DFT results

BaSrZr2O6 in Fm-3m
functional: PBEsol
ΔH_f: -3.36 eV atom⁻¹

Al4PAs3 in Amm2, orthorhombic
functional: PBE
ΔH_f: -0.52 eV atom⁻¹

PbPt2O3 in Cmmm, orthorhombic
functional: WC
remark: doubtful: it includes the strain energy of another functional's geometry
ΔH_f: -0.30 eV atom⁻¹

In3AlN4 in P-43m
functional: PET-MAD-S 1.6 (machine-learned potential)
ΔH_f: -0.46 eV atom⁻¹

WMoSe3Te in P3m1
functional: vdW-DF
remark: doubtful: it includes the strain energy of another functional's geometry
ΔH_f: -0.26 eV atom⁻¹

Ag2AuCl3 in P-3m1, trigonal
functional: PET-OMAD-S (machine-learned potential)
ΔH_f: -0.19 eV atom⁻¹

PbSnCl4 in C2/m, monoclinic
functional: LDA
remark: doubtful: it includes the strain energy of another functional's geometry
ΔH_f: -1.18 eV atom⁻¹

Pt4GeSi3 in Pm, monoclinic
functional: RPBE
ΔH_f: -0.57 eV atom⁻¹

monoclinic HfO2 in P21/c
functional: PBE
ΔH_f: -3.48 eV atom⁻¹
experiment: formation enthalpy -1144.7 kJ/mol, or -3.9547 eV/atom (monoclinic, 298 K)

LiSr3VO6 in R-3c, rhombohedral
functional: PBE+U
ΔH_f: -2.88 eV atom⁻¹

SnCdSSe in R3m
functional: r²SCAN
ΔH_f: -0.52 eV atom⁻¹

NaAgNb2O6 in R3, rhombohedral
functional: PBE
remark: doubtful: it includes the strain energy of another functional's geometry
ΔH_f: -2.08 eV atom⁻¹

GaAl2AsSb2 in P3m1, trigonal
functional: AM05
ΔH_f: -0.16 eV atom⁻¹

MoTi3Nb2N6 in P4/mmm, tetragonal
functional: rev-vdW-DF2
remark: doubtful: it includes the strain energy of another functional's geometry
ΔH_f: -1.35 eV atom⁻¹

Ru2B3 in P63/mmc, hexagonal
functional: PBEsol
ΔH_f: -0.37 eV atom⁻¹

FeB-type HfSi in Pnma
functional: PET-OMAD-S (machine-learned potential)
ΔH_f: -0.90 eV atom⁻¹
experiment: formation enthalpy -34 kcal/mol, or -0.737 eV/atom (298 K, listed as formation energy)

Sn2TeSe in Pmc21, orthorhombic
functional: vdW-DF-cx
remark: doubtful: it includes the strain energy of another functional's geometry
ΔH_f: -0.37 eV atom⁻¹

Cu2AuSn in Fm-3m, cubic
functional: PET-OMat-S (machine-learned potential)
ΔH_f: 0.00 eV atom⁻¹

Y3TiO6 in P-62m, hexagonal
functional: PBEsol
ΔH_f: -3.27 eV atom⁻¹

RbMnSn3O8 in Cm, monoclinic
functional: PBE+U
ΔH_f: -2.06 eV atom⁻¹

BaCu3Ga4 in P4/mmm
functional: LDA
remark: doubtful: it includes the strain energy of another functional's geometry
ΔH_f: -0.17 eV atom⁻¹

CaF2-type Al2Pt
functional: vdW-DF-cx
ΔH_f: -0.86 eV atom⁻¹
experiment: formation enthalpy -252 kJ/mol, or -0.8706 eV/atom (quoted from the de Boer and Pretorius compilations)

VNbO4 in P-421m, tetragonal
functional: LAK
remark: doubtful: it includes the strain energy of another functional's geometry
ΔH_f: -2.97 eV atom⁻¹

Cs2RbI3 in I4/mmm
functional: PBEsol
ΔH_f: -1.68 eV atom⁻¹

Re2PtGa in Pmmm
functional: LDA
remark: doubtful: it includes the strain energy of another functional's geometry
ΔH_f: 0.15 eV atom⁻¹

HfTa3Si4 in Pmm2, orthorhombic
functional: LDA
ΔH_f: -0.36 eV atom⁻¹

Bi2ScTiO6 in I4/m, tetragonal
functional: PBE
ΔH_f: -2.13 eV atom⁻¹

Ba2TiSnO6 in Fm-3m, cubic
functional: PBEsol
ΔH_f: -2.77 eV atom⁻¹

Na3YBr6 in Fm-3m, cubic
functional: MS2
remark: doubtful: it includes the strain energy of another functional's geometry
ΔH_f: -1.72 eV atom⁻¹

Ge7Si3 in R3m, rhombohedral
functional: PBE
remark: doubtful: it includes the strain energy of another functional's geometry
ΔH_f: 0.03 eV atom⁻¹

H2HgSnO4 in Pmc21, orthorhombic
functional: PBEsol
ΔH_f: -1.13 eV atom⁻¹

Sc3Y2N5 in I4/mmm, tetragonal
functional: PW91
ΔH_f: -2.08 eV atom⁻¹